* CrSe$_{2}$, 2D slab: r2SCAN DOS within ~0.4 eV of E$_{F}$ 0.568 states/eV per atom, spin polarisation near the Fermi level 69.71 %, largest local spin magnetic moment μ$_{spin}$ 2.610 μB
* trigonal Si$_{3}$Ge$_{2}$Sn (space group P3m1, No. 156), (11-20) face, H-passivated thin film, t = 6.0 Å: PET-OMAD-S (machine-learned potential) surface energy referenced to the bulk and molecular H$_{2}$ 0.195 J/m2
* AgSe (space group F-43m), neutral Se-on-Ag antisite, 32-atom cell, Se-rich: r2SCAN defect formation energy 0.22 eV
* monoclinic Hg$_{2}$CdTe$_{3}$ (space group C2, No. 5), biaxially strained by -1.2% in the ordered crystal's own (001) plane: PBE unit-cell parameter a 7.840 Å, lattice parameter b 4.808 Å, c 10.59 Å
* zinc-blende SiC, (110) face, H-passivated thin film, t = 6.2 Å: PBE0@PBE calculated minimum direct energy gap 4.101 eV [observed: bulk SiC (3C, F-43m): smallest direct gap = 6.0 eV (298 K)]
* monoclinic ordered Mg$_{0.5}$Zn$_{0.5}$O (space group Cm, No. 8), neutral Zn vacancy (V$_{Zn}$), 32-atom supercell at +3% (11-20) epitaxial strain: PBEsol mean radial displacement of the defect's first coordination shell (positive outward) 0.427 Å, largest displacement of a host atom 0.789 Å
* L10 CoPt (space group P4/mmm, No. 123), (101) face, 10.9 Å thick film: LDA (remark: doubtful: it includes the strain energy of another functional's geometry) E$_{surf}$ 2.28 J/m2
* tetragonal VWGe$_{2}$Si$_{2}$ (space group P4/mmm, No. 123): PET-OMAD-S (machine-learned potential) (remark: without LO-TO splitting) highest-frequency Γ mode without LO–TO splitting 403 cm-1
* cubic Ba$_{2}$ZrTaO$_{6}$ (space group Fm-3m, No. 225): PBEsol calculated density 7.607 g/cm3, mean nearest-neighbour (NN) spacing 2.203 Å, unit-cell parameter a 8.249 Å, average distance between Zr and its 6 nearest neighbours 2.112 Å, average distance between Ta and its 6 nearest neighbours 2.013 Å
* BaPb3 (space group R-3m), (0001) surface, 14.3 Å film: r2SCAN DOS within ~0.2 eV of E$_{F}$ 0.421 states/eV per atom
* TiSnSe2Te2 (space group Pm), neutral Sn-on-Ti antisite, 24-atom cell, from the pure elements: r2SCAN+D3(BJ) defect formation energy 2.34 eV
* orthorhombic InAlPAs (space group Pmm2, No. 25), Te substitutional on P (Te$_{P}$), substituted fraction x = 1/8: r2SCAN substitution energy 1.40 eV
* trigonal Pb$_{6}$SeTe$_{5}$ (space group P-3m1, No. 164), (10-10) face, 11.7 Å thick film: r2SCAN E$_{surf}$ 0.37 J/m2
* cubic CsBa (space group Pm-3m, No. 221): WC DOS within ~0.4 eV of E$_{F}$ 1.695 states/eV per atom
* Fe2CoNi (space group P4/mmm), (110) surface, 8.1 Å film: EAM (force field) (remark: doubtful: the cells may differ in a second way, such as a distortion that only some of them made, so their differences needn't come from the stated change) E$_{surf}$ 1.66 J/m2
* rhombohedral Hf$_{2}$AuAl$_{3}$ (space group R-3m, No. 166): PBE DOS within ~0.4 eV of E$_{F}$ 0.618 states/eV per atom
* rhombohedral ordered Ga$_{0.5}$Al$_{1.5}$O$_{3}$ (space group R3, No. 146): PBEsol volume per atom 8.8 Å3/atom
* rhombohedral Hf$_{2}$CN (space group R-3m, No. 166), (11-20) face, 6.4 Å thick film: PBE DOS within ~0.2 eV of E$_{F}$ 0.475 states/eV per atom
* orthorhombic CGeSi$_{4}$ (space group Imm2, No. 44), (100) face, 3.6 Å thick film: PBEsol valence band maximum below the vacuum level 4.38 eV
* monoclinic TiGeO$_{4}$ (space group P2$_{1}$/c, No. 14), (001) face, 4.9 Å thick film: CHGNet 0.3.0 (machine-learned potential) (remark: doubtful) E$_{surf}$ 0.56 J/m2
* monoclinic TiTaGe$_{2}$Si$_{2}$ (space group C2, No. 5), (100) face, 8.5 Å thick film: rev-vdW-DF2 (remark: doubtful: it includes the strain energy of another functional's geometry) E$_{surf}$ 1.83 J/m2
* rhombohedral B$_{12}$AsP (space group R3m, No. 160), neutral As on the P site (As$_{P}$), 56-atom supercell: r2SCAN calculated maximum gap around the Fermi energy 2.774 eV, calculated energy separation between the highest filled and lowest empty states 2.774 eV
* orthorhombic PdSn$_{4}$ (space group Ccce, No. 68): PBEsol volume per atom 23.6 Å3/atom [observed: volume = 23.55 Å³/atom (diffraction)]
* tetragonal TiPdZn$_{2}$ (space group P4/mmm, No. 123), (110) face, 8.5 Å thick film: WC DOS within ~0.2 eV of E$_{F}$ 0.883 states/eV per atom
* orthorhombic ordered Ge$_{0.25}$Si$_{0.75}$O$_{2}$ (space group Immm, No. 71), neutral Si vacancy (V$_{Si}$) (site 1 of 2), 36-atom supercell, referenced to the pure elements: PBE defect formation energy 13.32 eV
* rhombohedral ordered In$_{1.5}$Al$_{0.5}$O$_{3}$ (space group R3, No. 146), Zn substitutional on Al (Zn$_{Al}$), substituted fraction x = 1/4: PBE substitution energy 5.68 eV
* rhombohedral ordered In$_{0.5}$Ga$_{0.5}$Se (space group R3m, No. 160), biaxially strained by -1.6% in the ordered crystal's own (0001) plane: PBE+D3(BJ) unit-cell parameter a 3.834 Å, c 24.64 Å
* monoclinic Cr$_{3}$S$_{4}$: PW91 magnetization M 1.41 μB/atom
* monoclinic HfZr$_{2}$N$_{3}$ (space group C2/m, No. 12): PBEsol unit-cell parameter a 5.553 Å, lattice parameter b 9.622 Å, c 5.557 Å, angle between the a and c axes of the conventional cell 109.4 °
* trigonal AuCuSn$_{2}$ (space group P-3m1, No. 164): PBEsol second-order elastic constant C$_{44}$ 43.57 GPa
* delta-WN, (11-20) face, 8.6 Å thick film: SevenNet-0 (machine-learned potential) E$_{surf}$ 1.02 J/m2
* monoclinic AlNbAs$_{2}$Br$_{2}$ (space group Pm, No. 6): PBE+D3(BJ) heat of formation -0.44 eV atom⁻¹